Compound & Space group & System & Theory & Remark & Result & lab value \\
\hline
orthorhombic NiCu$_{2}$ & Immm & - & DFT-PBEsol & - & average DOS within approximately ±0.2 eV of the Fermi level 0.564 states/eV per atom; average band velocity magnitude at E$_{F}$ 4.687 10⁵ m/s; Voigt–Reuss–Hill shear modulus 71.26 GPa; VRH Young's modulus 189.7 GPa; Poisson's ratio (Voigt–Reuss–Hill average) 0.331; longitudinal sound speed in the polycrystalline material 5.486 km s⁻¹ & - \\
tetragonal LaRhGa$_{3}$ & I4mm & - & DFT-PBE & - & average DOS within approximately ±0.2 eV of the Fermi level 0.630 states/eV per atom & - \\
rock salt lead telluride & Fm$\bar{3}$m & under an applied pressure of 3 GPa & DFT-PBEsol & without LO-TO splitting & highest Γ-point phonon frequency 65 cm⁻¹ & PbTe (Fm-3m) at ambient pressure: highest zone-centre phonon = 31.69 cm⁻¹ (300 K, zone-centre TO phonon) \\
2H-silicon carbide & - & +0.8% isotropic strain within the (11$\bar{2}$0) plane & DFT-PBEsol & - & bulk modulus B$_{0}$ 211 GPa & unstrained SiC (β (3C), F-43m): bulk modulus = 225 GPa (298 K, from elastic constants) \\
tetragonal InAl$_{2}$PAs$_{2}$ & I$\bar{4}$m2 & - & DFT (LDA) & - & reciprocal of the direction-averaged inverse hole effective mass 0.203 mₑ; Voigt–Reuss–Hill shear modulus 38.41 GPa; VRH Young's modulus 98.15 GPa; elastic stiffness c11 134.0 GPa; elastic stiffness c12 32.34 GPa & - \\
orthorhombic magnesium telluride & Cmc2$_{1}$ & - & DFT-PBEsol & - & m$_{e}$* 0.17 mₑ & - \\
beta1-Cu3Al & Fm-3m & +0.8% biaxial strain in the (001) plane & EAM (force field) & without LO-TO splitting & highest Γ-point phonon frequency 382 cm⁻¹ & - \\
trigonal ordered In$_{0.5}$Ga$_{0.5}$P & P3m1 & +1.2% strain applied along the [0001] axis & GFN1-xTB (tight binding) & - & E$_{strained}$ − E$_{unstrained}$ 1.368 meV atom⁻¹; applied uniaxial stress (σ > 0 for tension) 1.513 GPa & - \\
tetragonal TiSnS$_{4}$ & I$\bar{4}$ & - & DFT-PBEsol & - & m$_{e}$* 0.65 mₑ & - \\
HfVMoC2 & R3m & - & DFT-PBEsol & - & ρ 9.832 g cm⁻³; nearest-neighbor distance averaged over all atoms 2.113 Å; lattice parameter a 3.087 Å; c 21.45 Å; ⟨d⟩ from the Hf site to its 3 NNs 2.199 Å & - \\
thortveitite (scandium disilicate) & C2/m & - & HSEsol & - & theoretical bandgap 6.39 eV & - \\
cubic TaWNbRu & F$\bar{4}$3m & - & DFT (r2SCAN) & - & θ$_{D}$ from the mean sound velocity 378.7 K & - \\